- GaInAsBi (P3m1, #156): DFT-LDA volume 28.8 Å³ per atom
- TaMoSe4 (P-3m1), +0.75% biaxial strain in the (0001) plane: PBE+D3(BJ) volume 20.8 Å³ per atom
- fluorite-type GeO2: WC volume 9.4 Å³ per atom [expt.: GeO2 (P42/mnm): volume = 9.23 Å³/atom (diffraction)]
- B2 RuTa (Pm-3m, #221): DFT (PBE) volume 16.0 Å³ per atom [expt.: volume = 16.19 Å³/atom (diffraction)]